Computed values

| Formula | Symmetry | Theory | Result | measured |
|---|---|---|---|---|
| CaZr2TaP4 | R-3m, #166 | GGA-PBE | mass per unit volume 5.74 g/cc; energy relative to competing phases 107 meV per atom; energy of cohesion 5.67 eV atom⁻¹; DOS at EF 0.41 per eV per atom | - |
| Cd3PCl3 | P-3m1, #164 | r2SCAN+rVV10 | total magnetic moment per atom 0.00 Bohr magnetons per atom | - |
| LuIrH | P4/mmm, #123 | r2SCAN+rVV10 | mass per unit volume 15.50 g/cc; energy relative to competing phases 101 meV per atom; energy of cohesion 5.58 eV atom⁻¹; DOS at EF 0.23 per eV per atom | - |
| Zn2V2O7 (zinc pyrovanadate) | P21/c, #14 | a learned potential, quasi-harmonic to first order, on a structure that the potential relaxed and DFT didn't | direction-averaged linear CTE at 300 K (MLIP) 7.6 10⁻⁶/K; MLIP-predicted mean CLTE, 300 K to 1000 K 8.9 10⁻⁶/K; thermodynamic Grüneisen parameter at 300 K computed with a machine-learned interatomic potential 0.92; thermal pressure coefficient at 300 K from a machine-learning potential 2.41 MPa/K | - |
| K2ZnSn | Cmcm, #63 | HSE06 hybrid DFT | theoretical energy gap 0.58 eV | - |
| Ir3Pd3Pt4H2 | P-4m2 | r2SCAN meta-GGA | E_form -0.03 eV atom⁻¹ | - |
| YCuSeS | P3m1, #156 | HSE06 hybrid DFT | theoretical Eg (direct) 2.79 eV | - |
| CrO(OH) | R3m | HSE06+D3 | V/N 8.5 Å³ per atom | volume = 8.67 Å³/atom (diffraction) |
| Ni3AgN | Pm-3m, #221 | r2SCAN meta-GGA | E_form 0.01 eV atom⁻¹ | - |
| ReOs | Pnma, #62 | r2SCAN meta-GGA | total magnetic moment per atom 0.00 Bohr magnetons per atom | - |
| YP12I3 | P21/m, #11 | r2SCAN+rVV10 | total magnetic moment per atom 0.00 Bohr magnetons per atom | - |
| filled skutterudite LaPt4Ge12 | - | PBEsol, quasi-harmonic to first order | linear thermal expansivity α averaged from 300 K to 1000 K using the PBEsol functional 9.5 10⁻⁶/K; direction-averaged linear CTE at 300 K from PBEsol 9.0 10⁻⁶/K; PBEsol Grüneisen parameter γ at 300 K 1.50; (∂P/∂T)_V at 300 K from PBEsol 3.18 MPa/K | - |
| RbZnAlP2 | P63mc, #186 | r2SCAN meta-GGA | total magnetic moment per atom 0.00 Bohr magnetons per atom | - |
| ZnSc2Se4 | Fd-3m, #227 | r2SCAN meta-GGA | V/N 23.8 Å³ per atom | - |
| Y3Sb5O12 | I-43m | at 0 K, r2SCAN | maximum clamped Pockels coefficient r^S 3.61 pm/V; constant-strain EO figure of merit n³r in the most favorable direction 35.9 pm/V; maximum clamped n³r/ε (ε along the applied field) 1.99 pm/V | - |
| ordered Hf0.5Zr0.5F4 | C2, #5 | rev-vdW-DF2 | V/N 11.5 Å³ per atom | - |
| CsCrF7 | R3, #146 | r2SCAN+rVV10 | E_form -2.36 eV atom⁻¹ | - |
| ordered Mg0.75Zn0.25Te | I-42m, #121 | r2SCAN meta-GGA | mass per unit volume 4.15 g/cc; energy relative to competing phases 12 meV per atom; energy of cohesion 2.89 eV atom⁻¹ | - |
| NbSb2 (niobium diantimonide) | C2/m, #12 | r2SCAN+rVV10 | mass per unit volume 8.22 g/cc; energy relative to competing phases -115 meV per atom; energy of cohesion 4.46 eV atom⁻¹; DOS at EF 0.12 per eV per atom | density = 8.22 g/cm³ (monoclinic) |
| NiAl3Ge | R-3m, #166 | r2SCAN, from the optical spectrum | intraband plasma frequency 7.51 eV | - |
| BiInTe3 | P21/m | r2SCAN+rVV10 | E_form -0.32 eV atom⁻¹ | - |
| rhombohedral bismuth triiodide | R-3, #148 | r2SCAN, of the electrons alone, at long wavelengths | birefringence magnitude 0.280; refractive index (RI) 2.452 | size of the birefringence = 0.22 (single crystal, at 1200 nm, 295 K, uniaxial negative), refractive index = 3.13 (single crystal, at 1000 nm) |
| thallium fluoride-I | - | HSE06 hybrid DFT | theoretical energy gap 3.79 eV | - |
| KFeSe2 | C2/m, #12 | r2SCAN, averaged at 300 K | ⟨mh*⟩ 1.11 m0 | - |